DFT results

MACE-MPA-0 (machine-learned potential) predicts that In2Ga3As5 (C2) (remark: without LO-TO splitting) has a top zone-centre optical mode of 240 cm^-1. Experiment gives In0.4Ga0.6As (alloy, F-43m) a highest zone-centre phonon of 260 cm⁻¹ (far-infrared reflectivity).
DFT-r2SCAN gives monoclinic MgZnCdO3 (Cm, No. 8) a mean interatomic distance between zinc and its 4 nearest neighbouring atoms of 1.991 Å and a mean interatomic distance between cadmium and its 4 nearest neighbouring atoms of 2.196 Å.
MACE-MPA-0 (machine-learned potential) gives the (100) surface of stishovite (SiO2) (P42/mnm) (6.3 Å film) a γ_surf of 0.99 J/m^2. Experimentally, SiO2 (phase not stated) has a mean surface energy of 0.2577 J/m² (powder, filler surface in air, sum of dispersion and polar components, gravimetric wetting measurement).
DFT-PBE predicts that the (11-20) facet of 2H-BaMnO3 (P6_3/mmc, No. 194) (8.6 Å thin film) (remark: not the ground state) has a largest on-site spin moment of 2.332 μ_B.
DFT-PBEsol predicts that the (001) facet of FeB-type HfSi (7.8 Å thin film) has an electron work function of 4.09 eV.
revPBE gives cubic Fe7Co (Im-3m, No. 229) a D(E) averaged from about 0.4 eV below to about 0.4 eV above E_F of 0.791 states/eV per atom, a spin polarisation of the electronic states near the Fermi level of 22.75 % and a largest on-site spin moment of 2.416 μ_B.
DFT-PBEsol predicts that P substituting for C (site 2 of 2) in Hf4C3N (R-3m) (1 in 12) has a substitution energy of 1.00 eV.
DFT-r2SCAN gives niobium incorporated on the tantalum sublattice (NbTa) (site 1 of 2) in monoclinic YLuTa2O8 (C2, No. 5) (on 1 of 4 sublattice sites) a lattice parameter a of 6.984 Å, a lattice parameter b of 10.91 Å, a unit-cell edge length c of 5.058 Å, a mean dopant-site bond length (CN = 4) of 1.895 Å and a relative change in volume per atom of 0.001 %.
vdW-DF2 predicts that the (100) facet of monoclinic Mg5ZnO6 (C2/m, No. 12) (19.0 Å thin film) has an electron affinity χ of 1.72 eV.
DFT (LDA) predicts that a neutral sulfur antisite on the selenium site (SSe) (site 2 of 3) in trigonal Ga4Se3S (P3m1, No. 156) (32 atoms per supercell, pure elements as reference) (remark: doubtful: it includes the strain energy of another functional's geometry) has a defect formation enthalpy ΔH_f of -0.30 eV.
DFT (LDA) predicts that the (001) facet of rock salt ZrN (13.8 Å thin film) has a D(E) averaged from about 0.2 eV below to about 0.2 eV above E_F of 0.309 states/eV per atom.
DFT (LDA) predicts that a two-dimensional crystal of monoclinic Ni2P2As3F3 (Cm, No. 8) (number of layers: 2) (remark: doubtful) has an electron work function of 4.92 eV.
RPBE gives the (0001) facet of hcp Ag (P6_3/mmc, No. 194) (18.8 Å thin film) a calculated band gap of 0.00 eV. Experimentally, bulk Ag (phase not stated) has a band gap of 0 eV (a metal, no gap).
PBE+U gives Ba2Ca2HfTi3O12 (P-4) (remark: doubtful) a hole effective mass (harmonic mean over directions) of 1.242 m0.
DFT-PBEsol gives rhombohedral InAl3O6 (R3, No. 146) a lattice parameter a of 4.974 Å and a unit-cell edge length c of 13.35 Å.
DFT-PBEsol predicts that Nb substituting for Ta (site 1 of 2) in LaYTa2O8 (P2) (1 in 4) has a lattice parameter a of 5.195 Å, a lattice parameter b of 5.546 Å, a unit-cell edge length c of 5.379 Å, a mean dopant-site bond length (CN = 6) of 2.024 Å and a relative change in volume per atom of -0.189 %.